DFT results

Experimentally, TiO2 (Pbca) has a volume of 10.72 Å³/atom (diffraction). Within r2SCANh, brookite TiO2 in Pbca is found to have a volume of 11 Å³/atom.